DFT results

Q: What does r²SCAN give for Mn3AlC in Pm-3m (at 5 GPa) (remark: doubtful)?
A: The volume is 11.9 Å³ per atom.

Task: estimate the PBE result for cubic RbO4Cl in F-43m ((001) biaxial strain, ε = +2.4%).
Answer: volume 20.6 Å³ per atom
When unstrained RbO4Cl (F-43m) is measured, the volume is 18.65 Å³/atom (diffraction).

Q: What does SevenNet-l3i5 (machine-learned potential) give for tetragonal Bi2RuAlO6 in P4/mmm?
A: The volume is 11.7 Å³ per atom.

Q: What does LDA give for orthorhombic CdSnO2 in Cmc2_1 (remark: doubtful: it relaxed to a cell whose proportions differ from the given one's by over 8%)?
A: The volume is 14.2 Å³ per atom.

Q: What does r²SCAN give for orthorhombic TiTa2Si6 in C222 (uniaxial strain ∥ [010]: -1%)?
A: The volume is 14.2 Å³ per atom.

Task: estimate the PBE result for iridium.
Answer: volume 14.5 Å³ per atom
In the lab, it shows a volume of 14.15 Å³/atom (diffraction).

Q: What does PET-OMAD-S (machine-learned potential) give for monoclinic Pb5ZnS5Se in P2?
A: The volume is 25.8 Å³ per atom.

Task: estimate the LDA result for tetragonal CuW in P4/mmm.
Answer: volume 13.2 Å³ per atom

Q: What does PBEsol+D3(BJ) give for trigonal MgAl2SiO6 in P-3m1 ((0001) biaxial strain, ε = -1.5%)?
A: The volume is 9.5 Å³ per atom.

Task: estimate the PET-OMat-S (machine-learned potential) result for defect chalcopyrite CdGa2S4 in I-4.
Answer: volume 23.6 Å³ per atom
In the lab, CdGa2S4 (I-4) shows a volume of 22.37 Å³/atom (diffraction).

Task: estimate the r²SCAN result for orthorhombic HfNb3N4 in Imm2 ((100) biaxial strain, ε = +3%).
Answer: volume 11.3 Å³ per atom

Task: estimate the PBE result for NaCuTe in P4/nmm.
Answer: volume 23.2 Å³ per atom
When NaCuTe (P4/nmm) is measured, the volume is 22.73 Å³/atom (diffraction).

Task: estimate the SevenNet-l3i5 (machine-learned potential) result for rhombohedral Hf2Nb2VC5 in R3m.
Answer: volume 11.4 Å³ per atom

Q: What does r²SCAN give for orthorhombic Ti4VCN4 in Immm ((001) biaxial strain, ε = +0.8%)?
A: The volume is 9.6 Å³ per atom.

Q: What does r2SCAN+rVV10 give for trigonal ZrHf2SSe5 in P3m1 (uniaxial strain ∥ [0001]: +1%)?
A: The volume is 25.1 Å³ per atom.

Q: What does CHGNet 0.3.0 (machine-learned potential) give for tetragonal CaSrO4 in I422 (uniaxial strain ∥ [001]: +1.5%)?
A: The volume is 12.7 Å³ per atom.